{"formula": "Ca2SnZrO6", "sg": "Fm-3m", "xc": "DFT-PBE", "theoretical lowest direct bandgap [eV]": 3.639}
{"formula": "Al3B5N8", "sg": "Imm2", "case": "at 1.5 GPa", "xc": "rev-vdW-DF2", "distance from N to its farthest first-shell neighbor [Å]": 1.627, "change in cell volume [%]": -3.758}
{"formula": "rhombohedral InGa3O6", "sg": "#148", "case": "ordered R-3 structure with 50% unlike-atom pairs", "xc": "GFN1-xTB (tight binding)", "average volume per atom [Å³ per atom]": 11.0}
{"formula": "Sn2Ge3Si3", "sg": "Pm", "xc": "PET-OMAD-S (machine-learned potential)", "bulk modulus K [GPa]": 62}
{"formula": "monoclinic TiIrBr6", "sg": "#15", "xc": "PBE+rVV10L", "remark": "doubtful: the gap is so narrow that the bands may be crossed or inverted", "theoretical band gap [eV]": 0.05}
{"formula": "tetragonal Cd7Si", "sg": "#123", "xc": "DFT-PBE", "remark": "without LO-TO splitting", "highest optical phonon frequency at Γ [cm⁻¹]": 127}
{"formula": "rutile vanadium dioxide", "sg": "#136", "xc": "DFT-PBEsol", "length of lattice vector a [Å]": 4.540, "lattice parameter c [Å]": 2.807, "mass density [g/cm^3]": 4.762, "mean nearest-neighbor separation [Å]": 1.907, "shortest O–neighbor distance in the first coordination shell [Å]": 1.907, "distance from O to its farthest first-shell neighbor [Å]": 1.919, "observed": "a = 4.556, c = 2.86 Å (cell with a = b), density = 4.65 g/cm³ (C4 (rutile type))"}
{"formula": "cubic indium nitride", "sg": "#216", "case": "ε = +3% along [110], all other strain components zero", "xc": "PET-OMat-S (machine-learned potential)", "remark": "without LO-TO splitting", "highest optical phonon frequency at Γ [cm⁻¹]": 421, "observed": "InN (F-43m): highest zone-centre phonon = 457 cm⁻¹ (film, Raman scattering)"}
{"formula": "B2 ruthenium aluminide", "sg": "#221", "xc": "revTPSS", "average volume per atom [Å³ per atom]": 13.2, "observed": "volume = 13.39 Å³/atom (diffraction)"}
{"formula": "Ge2SSe", "case": "ultrathin sheet, uniaxially strained by +1% along a shortest lattice vector", "xc": "DFT-PBEsol", "energy difference ΔE with respect to the unstrained lattice [meV per atom]": 0.388, "2D uniaxial stress σ (positive in tension) [N/m]": 0.380}
{"formula": "HfAuGe", "sg": "P-62m", "case": "at 2 GPa", "xc": "LDA (VWN)", "average DOS within approximately ±0.2 eV of the Fermi level [states/eV per atom]": 0.597}
{"formula": "alpha′-Ag3In", "xc": "DFT (LDA)", "average DOS within approximately ±0.2 eV of the Fermi level [states/eV per atom]": 0.288, "mean magnitude of the group velocity on the Fermi surface [10⁵ m/s]": 12.71}